Simulation summary

| Formula | Symmetry | Case | Functional | Remark | Result | experiment |
|---|---|---|---|---|---|---|
| Mg1 Pd1 Pt4 Sb1 | P4/mmm | biaxially strained by +1.5% in the (001) plane | rev-vdW-DF2 | - | density of states within about 0.2 eV of the Fermi level 0.400 states/eV per atom | - |
| Li2PbMnCl6 | P-1 | spins up-up-down | CAM-B3LYP | - | magnetic moment 0.2 μB per atom | - |
| Cu1 Mg1 Sn2 | Cmcm | - | PET-OMat-S (machine-learned potential) | - | formation energy 0.0 eV per atom | - |
| F6 Ga1 K2 Li1 | Fm-3m | P = 2.5 GPa | DFT-r2SCAN | - | volume 12 Å³ per atom | - |
| Al2 S4 Sr1 | I422 | - | vdW-DF2 | - | lowest optical phonon at the zone centre (negative if imaginary) 59.18 cm⁻¹ | - |
| Bi1 O3 Ti1 | R-3c | - | PET-OMat-S (machine-learned potential) | - | volume 12 Å³ per atom | - |
| C4H3F2N | Pbca | P = 2 GPa | r2SCAN+D3(BJ) | - | volume 9 Å³ per atom | C4H3F2N (Pbca) at ambient pressure: volume 10.40 Å³/atom (120 K, diffraction) |
| B1 Mn2 | Fddd | - | DFT-r2SCAN | - | longest distance from Mn to its first shell of neighbours 2.666 Å | - |
| SeO2 | Pmc21 | -2% biaxial strain in the (010) plane | rev-vdW-DF2 | doubtful: it relaxed to a cell whose proportions differ from the given one's by over 8% | onset of strong absorption (10 per μm) 3.837 eV; reflectance at 589 nm 16.88 %; refractive index at 589 nm 2.395; extinction coefficient at 589 nm 0.000; refractive index at 193 nm 1.791; extinction coefficient at 193 nm 1.607 | unstrained SeO2 (P42/mbc): refractive index 1.76 (at 589 nm) |
| Cs2 O4 Te1 | I4/mmm | - | SevenNet-0 (machine-learned potential) | doubtful: it relaxed to a cell whose proportions differ from the given one's by over 8% | elastic constant C44 9.47 GPa; Poisson's ratio (Hill average) 0.189; longitudinal speed of sound in a polycrystal 3.093 km/s; transverse speed of sound in a polycrystal 1.916 km/s; elastic Debye temperature 228.0 K | - |
| Br1 Cs1 I1 | Cm | 25% unlike-species pairs, Cm ordering | DFT-r2SCAN | - | formation energy -1.4 eV per atom | - |
| Fe1 Se2 Tl1 | C2/m | under uniaxial strain of -1% in the [010] direction | MACE-MPA-0 (machine-learned potential) | not the ground state | energy relative to the unstrained cell 0.277 meV/atom; uniaxial stress, positive in tension -0.353 GPa | - |
| Hf1 Nb1 Si4 Ti2 | Pmmm | - | SCAN | doubtful: it includes the strain energy of another functional's geometry | formation energy -0.5 eV per atom | - |
| Ga2 In2 P1 Sb3 | P4mm | - | DFT-HSE06 | - | theoretical band gap 0.0 eV | - |
| Cu7 Ni2 Sn3 | Imm2 | - | r2SCAN+rVV10 | - | formation energy 0.0 eV per atom | - |
| Ag2CaSiS4 | Pmn21 | -1.5% biaxial strain in the (001) plane | DFT-r2SCAN | - | longest distance from S to its first shell of neighbours 2.130 Å; strain normal to the (001) plane 2.138 % | - |
| C2H5NO2 | P2_1 | P = 4 GPa | DFT (LDA) | doubtful: it includes the strain energy of another functional's geometry | enthalpy relative to the P31 structure -1.43 meV/atom | - |
| Cu3 S4 Sb1 | P-43m | with the lattice vectors of Cu3AsS4 | DFT-r2SCAN | - | density of states within about 0.2 eV of the Fermi level 0.164 states/eV per atom | - |
| Ca2 Ir1 La1 | Cmcm | - | r2SCAN+SOC | - | density of states within about 0.2 eV of the Fermi level 0.573 states/eV per atom | - |
| Hf2 Mo3 Nb1 | R-3m | biaxially strained by +1% in the (0001) plane | DFT-HSE06 | - | theoretical band gap 0.0 eV | - |
| Co2 Cu3 Ni2 | Imm2 | under uniaxial strain of -1.5% in the [001] direction | DFT-r2SCAN | - | magnetic moment 0.7 μB per atom | - |
| NaLiZnTe2 | I-4m2 | - | DFT-r2SCAN | - | hole mass (harmonic mean over directions) 0.548 m_e | - |
| Cu3ScAl2Se6 | C2 | - | HSE06+D3 | - | mean distance from the Sc site to its 8 nearest neighbours 2.729 Å | - |
| Sb3 Te4 | R-3m | P = 1.5 GPa | r2SCAN+D3(BJ) | - | volume 31 Å³ per atom | - |
| Sc6IrCo5 | Cmmm | +3% uniaxial strain along [001] | DFT-PBEsol | - | longest distance from Sc to its first shell of neighbours 3.250 Å; mean transverse strain -1.000 % | - |
| Mg1 Te6 Zn5 | P3m1 | - | DFT-r2SCAN | - | hole mass (harmonic mean over directions) 0.306 m_e | - |
| Ag1 Cu3 Te4 Ti1 | I222 | biaxially strained by -1.6% in the (001) plane | DFT-r2SCAN | - | electron effective mass 0.81 electron masses | - |
| Ba2 S5 Sc2 | Ima2 | with the lattice vectors of Ba2Lu2S5 | DFT-HSE06 | - | theoretical smallest direct gap 2.570 eV | - |
| Cr3Si-type V3Pt | - | biaxially strained by -1% in the (001) plane | DFT-PBEsol | - | density of states within about 0.2 eV of the Fermi level 1.392 states/eV per atom; energy relative to the unstrained cell 4.195 meV/atom; mean in-plane stress, positive in tension -5.011 GPa | - |
| C1 Ge1 | P-6m2 | - | PET-MAD-S 1.6 (machine-learned potential) | - | formation energy 1.7 eV per atom | - |
| KLiCrO4 | I-4 | -1% biaxial strain in the (001) plane | MGGAC | - | theoretical smallest direct gap 3.530 eV | - |
| Ba2 Bi1 Cl1 | R-3m | - | WC | doubtful: it includes the strain energy of another functional's geometry | formation energy -1.5 eV per atom | - |